Computed values

- Sb2OS2 (antimony oxysulfide) in P-1, No. 2: HSE06+D3 calculated energy band gap 1.8 eV
- Fe7Co2 (10-16) surface in P-3m1, No. 164: r2SCAN surface energy γ 2.8 J/m2
- LaAl3O6 in C2/c, interstitial F: the study of a defect (r²SCAN, against HSE06's band edges) ΔHf of the defect at EF = E_VBM + Eg/2 in its most favorable growth limit 0.31 eV, midgap interstitial formation energy E_form relative to the elemental phase -2.98 eV
- Mg2PtSi in P6_3/mmc, No. 194: r2SCAN mass per unit volume 6.70 g/cc, decomposition energy (negative if stable) -12 meV/atom, cohesive energy of the solid 4.11 eV/atom, DOS at EF 0.20 per eV per atom
- β-mercuric sulfide in F-43m, No. 216: HSEsol calculated energy band gap 0.3 eV [lab value: HgS (F-43m): optical gap = 0.54 eV (film, absorption edge from transmission and reflection)]
- TlDyTe4 in P4/nbm: HSE06 (remark: 4f levels left out) calculated energy band gap 0.5 eV
- Hf3TcIn2 in P4/mmm, No. 123: r2SCAN bulk modulus 115 GPa
- Li5Sr3Cd2 in P4/mbm, No. 127: r²SCAN+rVV10 crystal elongation from the Wulff construction 1.06, equilibrium crystal shape (ECS) flatness 1, percentage of total facet area from the dominant form in the equilibrium morphology 22 %, weighted surface energy of the Wulff shape 0.56 J/m2, E_f of a 5 nm nanoparticle 0.008 eV/atom, sphericity (Wulff construction) 0.96
- ordered Mg0.4Cd0.6Se in I-4m2, No. 119: r²SCAN+rVV10 mass per unit volume 4.73 g/cc, decomposition energy (negative if stable) 10 meV/atom, cohesive energy of the solid 3.12 eV/atom
- TiS3 (titanium trisulfide) in P2_1/m, No. 11: derived from HSE06, and from the study of doping limits (r²SCAN+rVV10, against HSE06's band edges) energy difference between the n-type and p-type doping limits 2.76 eV
- Cs24Pr7TiO24 in Cm: r²SCAN0 (remark: 4f moments left out; the magnetic order is undecided) total magnetic moment per atom 0.0 Bohr magnetons per atom
- Sr12Lu23InO48 in Cm, No. 8: r2SCAN formation enthalpy -3.5 eV/atom
- Pd7In in I4/mmm, interstitial Mg: r2SCAN (remark: with the framework broken) single-atom magnesium binding energy in the host -1.35 eV
- SrSbF5 in Pbcm, No. 57: DD-RSH-CAM with spin-orbit coupling calculated energy band gap 8.4 eV
- NiAs-type PtSb (11-20) surface in P6_3/mmc, No. 194: r2SCAN surface energy γ 0.7 J/m2
- NiAuSn2 (10-10) surface in P-3m1, No. 164, nonmagnetic calculation: r2SCAN work function 4.5 eV